Computed values

[GGA-PBEsol] hexagonal ZnLiSb (P6_3mc, no. 186) (remark: without LO-TO splitting): highest-frequency Γ mode without LO–TO splitting = 258 cm-1
[HSE] ZrIn2ZnN4 (I-4, no. 82): calculated density = 6.302 g/cc, ⟨d_NN⟩ = 2.092 Å, length of lattice vector a = 4.902 Å, unit-cell parameter c = 9.699 Å, ⟨d_NN⟩ (In site, 4-fold coordination) = 2.156 Å
[GGA-PBEsol] HgCd5Se6 (P3m1, no. 156) (remark: doubtful): lattice thermal conductivity in the c direction at 300 K = 2.015 W m⁻¹ K⁻¹
[optB86b-vdW] Al4ZnP4S (R3m, no. 160): reciprocal of the direction-averaged inverse hole effective mass = 0.450 mₑ
[GGA-PBEsol] GaIrTiSr (F-43m, no. 216): reciprocal of the direction-averaged inverse hole effective mass = 0.396 mₑ, polycrystalline shear modulus in the Voigt-Reuss-Hill approximation = 15.31 GPa, VRH Young's modulus = 44.01 GPa, stiffness matrix element C11 = 165.0 GPa, stiffness matrix element C12 = 94.64 GPa
[MACE-MPA-0 (machine-learned potential)] FePdOTe (P4/nmm, no. 129), ε_[110] = -0.5%, uniaxial (remark: doubtful: this method may have relaxed the cell to another structure than the given one; without LO-TO splitting): highest-frequency Γ mode without LO–TO splitting = 482 cm-1
[LDA] NaSe (P6_3/mmc, no. 194): theoretical energy band gap = 0.3 eV
[LDA] CaP2O6 (C2/m, no. 12): electron effective mass = 0.52 mₑ
[GGA-PBEsol] pseudocubic Si3P4 (P-43m, no. 215), (110) in-plane biaxial strain of +0.75%: average volume per atom = 18 Å3/atom
[MS1] In2RaBr6 (R3, no. 146): theoretical energy band gap = 2.9 eV
[PET-OMAD-S (machine-learned potential)] La2CuOsSi6 (Amm2): E_form = -0.6 eV atom⁻¹
[r²SCAN] IrMn2B2 (Cmmm, no. 65): E_form = -0.4 eV atom⁻¹
[HSE] YTe (P4/nmm): electronic density of states near the Fermi level (within about 0.2 eV) = 0.425 states/eV per atom, mean carrier speed at the Fermi energy = 6.291 10⁵ m/s
[PET-OMAD-S (machine-learned potential)] Al3InPAsSb2 (Amm2): elastic-constant Debye temperature T_D = 289.7 K
[LDA+U] VGaO4 (I-4, no. 82): electron effective mass = 2.14 mₑ
[r2SCAN+rVV10] AlAgAu2 (Immm, no. 71): electronic density of states near the Fermi level (within about 0.2 eV) = 0.264 states/eV per atom, mean carrier speed at the Fermi energy = 11.31 10⁵ m/s
[r²SCAN] TiSi4C5 (P3m1, no. 156): average volume per atom = 11 Å3/atom
[PET-MAD-S 1.6 (machine-learned potential)] TiCs2Se3 (Cmcm, no. 63), (010) in-plane biaxial strain of -1% (remark: without LO-TO splitting): highest-frequency Γ mode without LO–TO splitting = 348 cm-1
[HSEsol+SOC] CuCaBa (P4/nmm, no. 129), at the lattice parameters of BaCaZn: electronic density of states near the Fermi level (within about 0.2 eV) = 0.785 states/eV per atom
[r²SCAN] AgAlBaGe2 (I-4m2, no. 119), at the lattice parameters of BaMgAgGe2: theoretical energy band gap = 0.0 eV
[LDA] CoCu2Ba2O2S2 (I4/mmm, no. 139), P = 3 GPa: electronic density of states near the Fermi level (within about 0.2 eV) = 0.418 states/eV per atom, spin polarisation near the Fermi level = -52.43 %, max. atomic spin moment m_s = 1.520 Bohr magnetons [lab value: CoCu2Ba2O2S2 (I4/mmm) at ambient pressure: ordered moment 4.45 μB (for Co, powder neutron diffraction)]
[r²SCAN] Al6CuPt (P4/mmm, no. 123): calculated density = 5.931 g/cc, ⟨d_NN⟩ = 2.718 Å, length of lattice vector a = 5.497 Å, unit-cell parameter c = 3.896 Å, ⟨d_NN⟩ (Pt site, 12-fold coordination) = 2.769 Å
[LDA] RuLi3 (P6_3/mmc, no. 194): net magnetic moment μ = 0.0 μB/atom
[PET-OMAD-S (machine-learned potential)] Al2CO (P-4m2, no. 115): K_0 = 139 GPa